Compound & Space group & Case & Method & Remark & Result & observed \\
\hline
1L MoSSe (Se side down)/HfN (100) & - & - & r²SCAN+rVV10 with HSE06 band edges & this method failed a lab check: a barrier's change between two contacts, against spectra & n-type Schottky barrier height 0.385 eV; p-type Schottky barrier height 1.56 eV & - \\
(013)-oriented MoPt2-type VPt2 surface & #71 & - & DFT-r2SCAN & - & WF 4.94 eV & - \\
double perovskite Sr2YNbO6 & - & - & DFT-HSE06 & - & computed min. direct gap 4.92 eV; computed E_gap with SO coupling 4.89 eV & band gap = 3.9 eV (powder, diffuse reflectance) \\
Cd2AsBr & I-42d & (101) surface & r²SCAN+rVV10 & - & surface energy per unit area 0.36 J m⁻² & - \\
tetragonal FePd (100) on orthorhombic YAlO3 (001) & - & - & r²SCAN+rVV10 with HSE06 band edges & this method failed a lab check: a barrier's change between two metals on one substrate & n-type Schottky barrier height 3.52 eV; p-type Schottky barrier height 3.84 eV & - \\
monoclinic LaTaO4 (100) with a monoclinic La2Si2O7 (011) overlayer & - & - & r²SCAN+rVV10 with HSE06 band edges & - & valence band offset of La2Si2O7 with respect to LaTaO4 -0.331 eV; conduction band offset of La2Si2O7 with respect to LaTaO4 1.62 eV & - \\
hexagonal WS2 (0001) grown on antifluorite Be2C (111) & - & - & r²SCAN+rVV10 & - & work of separation (WoS) 0.717 J m⁻²; closest atomic contact across the interface 2.29 Å; interface dipole potential 0.732 eV & - \\
Pm-3m ScPt3(100) on Fm-3m RbBr(100), fit 3 & - & - & r²SCAN+rVV10 & - & closest atomic contact across the interface 2.89 Å; interface dipole potential 1.85 eV & - \\
orthorhombic InGaN2 (100) [wurtzite (11-20)] grown on tetragonal ZnSnP2 (100), fit 2 & - & - & r²SCAN+rVV10 & - & work of separation (WoS) 1.41 J m⁻²; closest atomic contact across the interface 1.73 Å; interface dipole potential -0.982 eV & - \\
I4/mmm In(101) on P63/mmc V2AlC(0001) & - & - & r²SCAN+rVV10 & - & work of separation (WoS) 2.98 J m⁻²; closest atomic contact across the interface 2.67 Å; contact potential difference V_CPD -0.926 eV & - \\
Zn/Ge (111) Schottky junction & - & - & r²SCAN with HSE06 band edges & - & n-type Schottky barrier height 0.683 eV; p-type Schottky barrier height -0.0307 eV & - \\
R-3c Al2O3(0001) on P63/mmc MoS2(0001) & - & - & r²SCAN+rVV10 & - & work of separation (WoS) 0.436 J m⁻²; closest atomic contact across the interface 2.77 Å; interface dipole potential 0.626 eV & - \\
trigonal BaZnO2 (01-12) grown on cubic ScNiSb (100) & - & - & r²SCAN+rVV10 & - & work of separation (WoS) 1.77 J m⁻²; closest atomic contact across the interface 1.80 Å; interface dipole potential -0.785 eV & - \\
amorphous HfO2 covered by CuTa & - & - & DFT-r2SCAN & a learned potential made the glass; this method failed a lab check: effective work function on HfO₂ & effective work function of the metal on the dielectric 3.92 eV & - \\
tetragonal CdZnTe2 (001) [zincblende (100)] grown on PbFCl-type NdOCl (001) & - & - & r²SCAN+rVV10 & - & work of separation (WoS) 0.192 J m⁻²; closest atomic contact across the interface 2.81 Å; interface dipole potential 0.268 eV & - \\
tetragonal SrAu2O4 (110) grown on paraelectric BaAl2O4 (10-10) & - & - & r²SCAN+rVV10 & - & work of separation (WoS) 2.36 J m⁻²; closest atomic contact across the interface 1.82 Å; interface dipole potential -0.0708 eV & - \\
cubic MgSe (100) grown on cubic Si (100) & - & - & r²SCAN+rVV10 & - & closest atomic contact across the interface 2.72 Å; interface dipole potential -1.21 eV & - \\
α-Al (111) grown on antifluorite K2S (111) & - & - & r²SCAN+rVV10 & - & closest atomic contact across the interface 3.47 Å; interface dipole potential 1.12 eV & - \\
C-type Lu2O3 (100) grown on pyrochlore La2Sn2O7 (100) & - & - & r²SCAN+rVV10 & - & closest atomic contact across the interface 1.98 Å & - \\
fcc Au (110) on cubic MnO (100) & - & - & r²SCAN+rVV10 with HSE06 band edges & this method failed a lab check: a barrier's change between two metals on one substrate & n-type Schottky barrier height 1.47 eV; p-type Schottky barrier height 1.54 eV & - \\
amorphous ZrO2 covered by Al3Ti & - & - & r²SCAN with HSE06 band edges & a learned potential made the glass; doubtful & p-type Schottky barrier height 4.23 eV & - \\
cubic BaSnO3 (110) with a tetragonal Ba2PbO4 (001) overlayer, fit 3 & - & - & r²SCAN+rVV10 with HSE06 band edges & - & valence band offset of Ba2PbO4 with respect to BaSnO3 1.34 eV; conduction band offset of Ba2PbO4 with respect to BaSnO3 1.17 eV & - \\
amorphous HfSiO4 covered by Nb & - & - & DFT-r2SCAN & a learned potential made the glass & vacuum work function of the electrode cleaved from the insulator 3.69 eV; rigid work of separation 2.27 J m⁻² & - \\
cubic NbN (100) on β-BeO2H2 (001) & - & - & r²SCAN+rVV10 with HSE06 band edges & this method failed a lab check: a barrier's change between two metals on one substrate & n-type Schottky barrier height 1.57 eV; p-type Schottky barrier height 6.03 eV & - \\
cubic SnTe (100) grown on tetragonal AlInAs2 (100) [zincblende (110)] & - & - & r²SCAN+rVV10 & - & work of separation (WoS) 0.543 J m⁻²; closest atomic contact across the interface 2.64 Å; interface dipole potential -0.487 eV & - \\
BaO-terminated BaSnO3 (001) (cubic perovskite structure)/Sn (100) interface & - & - & r²SCAN+rVV10 & - & interlayer distance at the interface 2.77 Å & - \\
SiO2 (0001) (quartz structure)/Pt (111) interface & - & - & r²SCAN+rVV10 with HSE06 band edges & - & n-type Schottky barrier height 3.49 eV & Pt on SiO2 (amorphous): Schottky barrier for electrons = 4.18 eV (film, 298 K, photoemission) \\
α-BiTaO4 (010) with a trigonal AlPO4 (10-10) overlayer & - & - & r²SCAN+rVV10 with HSE06 band edges & - & valence band offset of AlPO4 with respect to BiTaO4 -6.75 eV; conduction band offset of AlPO4 with respect to BiTaO4 -3.13 eV & - \\
Si0.28125Ge0.71875/Si0.65625Ge0.34375 on Ge(001) & - & - & HSE06 + spin-orbit coupling & - & conduction band offset of Si0.65625Ge0.34375 with respect to Si0.28125Ge0.71875 -0.370 eV; valence band offset of Si0.28125Ge0.71875 with respect to Si0.65625Ge0.34375 0.185 eV; computed band gap of Si0.28125Ge0.71875 0.774 eV; computed band gap of Si0.65625Ge0.34375 0.589 eV & - \\
tetragonal CuInS2 (110) with a cubic BaF2 (110) overlayer & - & - & r²SCAN+rVV10 with HSE06 band edges & - & valence band offset of BaF2 with respect to CuInS2 -4.44 eV; conduction band offset of BaF2 with respect to CuInS2 3.21 eV & - \\
TiNiAu & #107 & - & DFT-r2SCAN & - & magnetic moment 0.00 μB per atom & - \\
LaSc0.25Ga0.75O3/K0.5Ag0.5Nb0.75Sb0.25O3 heterojunction (substrate: LaGaO3(001)) & - & - & a dielectric-dependent hybrid + spin-orbit coupling & - & valence band offset of LaSc0.25Ga0.75O3 with respect to K0.5Ag0.5Nb0.75Sb0.25O3 -0.323 eV; computed band gap of LaSc0.25Ga0.75O3 6.58 eV; computed band gap of K0.5Ag0.5Nb0.75Sb0.25O3 2.83 eV & - \\